Q: What does PBE+D3(BJ) give for the neutral tellurium self-interstitial in BiSb₃Se₃Te₃ (Cm, #8) (periodic cell with 30 atoms)?
A: The computed HOMO-LUMO energy gap ΔEHL is 0.111 eV.

Task: estimate the GGA-PBEsol result for O substituting for N in TaNbCN (P3m1) (1 in 9).
Answer: unit-cell edge length a 2.976 Å, c 5.715 Å, ⟨d⟩ from the doped site to its 6 NNs 2.269 Å and relative variation of the volume per atom 0.057 %

Q: What does GGA-PBEsol give for WIrO6 (P4/mmm)?
A: The density of electronic states g(E) within roughly 0.4 eV on either side of the Fermi level is 0.408 states/eV per atom.

Task: estimate the GGA-PBE result for Nowotny–Juza MgLiAs(1 1 0) surface (film thickness 11.0 Å).
Answer: ionisation energy 4.58 eV

Task: estimate the GGA-PBEsol result for a substitutional gallium impurity at the silicon site in SnSiS₂Se₂ (C2, #5) (biaxial ε∥ = +3% on (001) ≡ {110}_tet, doping level 1/5).
Answer: unit-cell edge length a 8.009 Å, lattice parameter b 9.732 Å, c 5.683 Å, ⟨d⟩ from the doped site to its 4 NNs 2.342 Å and relative variation of the volume per atom -0.342 %

Q: What does HSE06@PBE give for the neutral oxygen vacancy (site 4 of 6) in Zn₂MgO₃ (P3m1, #156) (periodic cell with 36 atoms)?
A: The computed largest gap near EF is 2.557 eV and the computed HOMO-LUMO energy gap ΔEHL is 2.557 eV.
In the lab, Zn2MgO3 (alloy, P63mc) shows a band gap of 3.99 eV (film, optical transmission).

Task: estimate the r2SCAN+SOC result for Mo₃WC₄ (Imm2, #44).
Answer: density of electronic states g(E) within roughly 0.2 eV on either side of the Fermi level 0.178 states/eV per atom

Task: estimate the r²SCAN result for A15 GaMo₃.
Answer: unit-cell edge length a 4.942 Å
Experimentally, GaMo3 (Pm-3n) has a = 4.945 Å (A15).

Task: estimate the SevenNet-l3i5 (machine-learned potential) result for the (11-20) surface of FeMnSSe (R3m) (3.5 Å film).
Answer: γ_surf 0.05 J m⁻²

Task: estimate the GGA-PBE result for Ti₂SiTe₆(0 1 0) surface (C2/m, #12) (film thickness 3.6 Å).
Answer: mean nearest-neighbour distance 2.590 Å, z_max − z_min of the slab's atomic positions 2.869 Å and minimum nearest-neighbour distance 2.547 Å

Task: estimate the rev-vdW-DF2 result for a 2D sheet of GeBi₂Te₄ (R3m, #160) (thickness of 2 layers).
Answer: mean nearest-neighbour distance 3.034 Å, thickness between the outermost atoms 25.31 Å and average spacing between adjacent layers 14.05 Å

Q: What does HSE03 give for VMn₂PO₇ (Cm, #8) (remark: doubtful: it includes the strain energy of another functional's geometry)?
A: The energy of mixing ΔE_mix (reference states: Mn₂V₂O₇ and Mn₂P₂O₇, both in space group C2/m) is -7.385 meV atom⁻¹.

Q: What does LDA give for SnGe₂SeTe₂(0 1 0) surface (Cm, #8) (film thickness 6.3 Å)?
A: The CBM depth below vacuum is 4.28 eV.

Task: estimate the LDA result for Ni₃CoHf₆Si₆ (Cm, #8) (remark: doubtful: it includes the strain energy of another functional's geometry).
Answer: energy of mixing ΔE_mix (reference states: Hf₃Co₂Si₃ and Hf₃Ni₂Si₃, both in space group Cmcm) 1.806 meV atom⁻¹

Task: estimate the GGA-PBEsol result for the (001) surface of TaGaAs (C2) (4.5 Å film).
Answer: density of electronic states g(E) within roughly 0.2 eV on either side of the Fermi level 0.510 states/eV per atom

Task: estimate the MACE-MPA-0 (machine-learned potential) result for Al₃PAsSb(0 1 0) surface (Imm2, #44) (film thickness 8.2 Å).
Answer: γ_surf 0.59 J m⁻²

Task: estimate the r²SCAN result for 1H-AlCaSi(11-20) surface (film thickness 16.8 Å).
Answer: E_vac − EF 4.24 eV

Task: estimate the PET-OMat-S (machine-learned potential) result for the neutral gallium vacancy in GaIn₃P₄ (P-43m, #215) (32-atom supercell, referenced to the pure elements).
Answer: energy of formation 4.31 eV

Task: estimate the PBE+U result for ZnMg₂Be₂O₅ (Imm2, #44) (remark: doubtful: it includes the strain energy of another functional's geometry).
Answer: energy of mixing ΔE_mix (reference states: Be₂Zn₃O₅ and Be₂Mg₃O₅, both in space group Imm2) -5.384 meV atom⁻¹

Task: estimate the GGA-PBEsol result for Ag₂SrO₂ (I4₁/amd, #141).
Answer: computed energy gap 1.51 eV

Task: estimate the PW91 result for epsilon-Cu₃Sb(1 0 0) surface (film thickness 4.3 Å) (remark: doubtful: it includes the strain energy of another functional's geometry).
Answer: γ_surf 0.98 J m⁻²

Q: What does r2SCAN+D3(BJ)-ATM give for Ga substituting for Cd in CdZnTe2 (R3m) (1 in 7) (remark: doubtful)?
A: The substitutional energy is 1.10 eV.

Task: estimate the PBE+D3(BJ) result for a sheet of Ge2CO2 (I-4m2) (2 layers).
Answer: computed min. direct gap 1.558 eV

Q: What does HSE give for a substitutional zirconium impurity at the titanium site in WTiCN (P3m1, #156) (doped with 25% zirconium)?
A: The largest atomic spin magnetic moment is 0.791 μ_B.

Task: estimate the SevenNet-0 (machine-learned potential) result for AuYGe (P6₃mc, #186).
Answer: V/N 21.4 Å³/atom
In the lab, AuYGe (P63mc) shows a volume of 20.52 Å³/atom (diffraction).

Q: What does GGA-PBEsol give for a substitutional aluminum impurity at the magnesium site in Ni₃Mg₃As₄ (R3m, #160) (1 out of 9)?
A: The density of electronic states g(E) within roughly 0.4 eV on either side of the Fermi level is 0.441 states/eV per atom.

Q: What does GGA-PBE give for the neutral germanium vacancy (site 5 of 5) in Sn₂Ge₅Si (P3m1, #156) (-2.4% biaxial (0001) strain, 32-atom supercell, elemental reference states) (remark: doubtful)?
A: The energy of formation is 0.45 eV.

Q: What does PBE+D3(BJ) give for a 2D sheet of MoSeTe (R3m, #160) (1-layer)?
A: The E_f is -0.33 eV per atom.

Task: estimate the r²SCAN result for a substitutional iodine impurity at the selenium site in a sheet of GaSe (1 out of 18).
Answer: unit-cell edge length a 3.815 Å, thickness between the outermost atoms 4.934 Å, ⟨d⟩ from the doped site to its 3 NNs 2.806 Å and relative change in area per atom 2.459 %

Q: What does rigid-ion Morse (force field) give for orthorhombic SnSrO₃(0 0 1) surface (Pnma, #62) (film thickness 5.8 Å)?
A: The γ_surf is 1.56 J m⁻².

Task: estimate the SCAN result for the neutral fluorine vacancy in SnRb₂F₆ (P-3, #147) (periodic cell with 27 atoms).
Answer: net magnetic moment of the simulation cell (spin only) 1 μ_B and largest atomic spin magnetic moment 0.414 μ_B

Q: What does HSE give for anatase TiO₂(1 1 0) surface (I4₁/amd, #141) (film thickness 4.0 Å)?
A: The computed min. direct gap is 3.439 eV.
Experimentally, bulk TiO2 (anatase, I41/amd) has a smallest direct gap of 3.5 eV.